formula  space group  system  experimental value  method  remark  result
Sr2AgO2I  R-3m  in the unit cell of Sr2AgO2Br  -  GW (G₀W₀@r2SCAN)  -  calculated band gap 4.1 eV
AgCu2SbSe4  I-42m  -  -  mTASK  -  near-Fermi-level density of states (DOS, window half-width ≈ 0.2 eV) 0.065 states/eV per atom
Pb4CdSTe4  R-3m  -  -  PBEsol  -  calculated band gap 0.4 eV
TaMo5  P-3m1  -  -  OFR2  -  calculated band gap 0.0 eV
Rb2CdF2Cl2  I4/mmm  at 3 gigapascals  -  AM05  -  volume per atom 22 Å³ per atom
SrCaPt3Zn  R3m  +0.75% uniaxial strain parallel to [1-100]  -  HSE06  -  near-Fermi-level density of states (DOS, window half-width ≈ 0.2 eV) 0.243 states/eV per atom; energy difference ΔE with respect to the unstrained lattice 0.559 meV atom⁻¹; σ_uniaxial (tensile > 0) 1.177 GPa
SrGeP  P4/nmm  -  -  HSE06  -  calculated band gap 0.0 eV
Cs2Li2SeTe  P4mm  -  -  MS-PBEl  -  electron effective mass 0.30 m_0
TiVW  I4mm  -  -  WC  -  near-Fermi-level density of states (DOS, window half-width ≈ 0.2 eV) 1.456 states/eV per atom; average vF 3.038 10⁵ m/s
AgAuAl2O4  P-6m2  at 5 gigapascals  -  HSE06  -  calculated lowest direct bandgap 2.618 eV
TlInS  Cmcm  -0.8% biaxial strain in the (001) plane  -  MVS  -  calculated band gap 0.0 eV
RuCo2Ag  P3m1  at 9 GPa  -  LAK  -  calculated band gap 0.0 eV
manganese(II) sulfide  I-4m2  -  MnS (α, Fm-3m): ordered moment = 5 μB (for Mn, low temperature, neutron diffraction)  LDA  -  maximum zone-centre vibrational frequency of the computational cell 344.8 cm^-1; highest spin moment of any atom 4.145 μ_B
SeOCl2  P21/m  -  -  rVV10  -  volume per atom 24 Å³ per atom
RbZnCdBO3Cl2  R3  -  -  r2SCAN  -  electron effective mass 0.54 m_0
LiICl2  P63/mmc  -  -  PBEsol  -  minimum optical phonon frequency ω_min at the Γ point (imaginary modes negative) -37.13 cm^-1
GaAsS4  I-4  -  -  r2SCAN  doubtful: two programs disagree under PBEsol  average nearest-neighbor distance at the 4-coordinate Ga site 2.289 angstrom
Sn5Pb4Si  R3m  -  -  LDA  -  calculated band gap 0.0 eV
InGa5BAs7  R3m  -  -  r2SCAN  -  a-axis length 3.971 angstrom; unit-cell parameter c 68.51 angstrom; mass density 5.319 g/cm³; average nearest-neighbor distance 2.389 angstrom; shortest center-to-vertex distance in the Ga coordination polyhedron 2.430 angstrom; longest Ga bond length in the first coordination shell 2.448 angstrom
auricupride (AuCu3)  -  -  volume = 13.08 Å³/atom (diffraction)  MS-B86bl  -  volume per atom 13 Å³ per atom
Hg3ZnTe4  Pm  -3.6% uniaxial strain parallel to [100]  -  Stillinger-Weber (force field)  -  volume per atom 32 Å³ per atom
Ta3TiVN5  P3m1  -  -  HSE06  -  near-Fermi-level density of states (DOS, window half-width ≈ 0.2 eV) 0.195 states/eV per atom
Si3CGe2  I-4m2  -1.2% uniaxial strain along [110]  -  GFN1-xTB (tight binding)  -  volume per atom 18 Å³ per atom
PtAuAg2  P4mm  -  -  HSE06  doubtful: it includes the strain energy of another functional's geometry  E_f 0.0 eV atom⁻¹
RuNi3Al4  Im-3m  -  -  r2SCAN  -  E_f -0.7 eV atom⁻¹
Sr2IrZn  Amm2  -  -  vdW-DF2  -  near-Fermi-level density of states (DOS, window half-width ≈ 0.2 eV) 0.503 states/eV per atom; average vF 4.226 10⁵ m/s
Y2In2AlN5  R-3m  -  -  PET-OMat-S (machine-learned potential)  without LO-TO splitting  highest phonon wavenumber at q = 0 (without LO–TO splitting) 601 cm^-1
tetragonal strontium hafnate  -  +4.5% biaxial strain in (100), no Poisson relaxation  SrHfO3 (Pnma): band gap = 6.1 eV (film, spectroscopic ellipsometry)  GLLB-SC  -  calculated lowest direct bandgap 6.705 eV
Hf2BiN  P6_3/mmc  -  -  PBEsol  -  minimum optical phonon frequency ω_min at the Γ point (imaginary modes negative) 56.82 cm^-1
Co2NiSi3P6  C2  at 8 GPa  -  r2SCAN  without LO-TO splitting  highest phonon wavenumber at q = 0 (without LO–TO splitting) 568 cm^-1
cadmium cyanamide  I-4m2  -  -  r2SCAN  -  mass density 3.784 g/cm³; average nearest-neighbor distance 1.472 angstrom; a-axis length 3.704 angstrom; unit-cell parameter c 9.750 angstrom; average nearest-neighbor distance at the 4-coordinate Cd site 2.214 angstrom
Mn2FeGa  F-43m  -  -  HSE12  doubtful  modulus of rigidity (Hill average) 39.52 GPa; VRH Young's modulus 102.4 GPa; single-crystal elastic constant C11 97.47 GPa; single-crystal elastic constant C12 76.61 GPa; single-crystal elastic constant C44 87.90 GPa; Poisson's ratio from the Hill-averaged bulk and shear moduli 0.296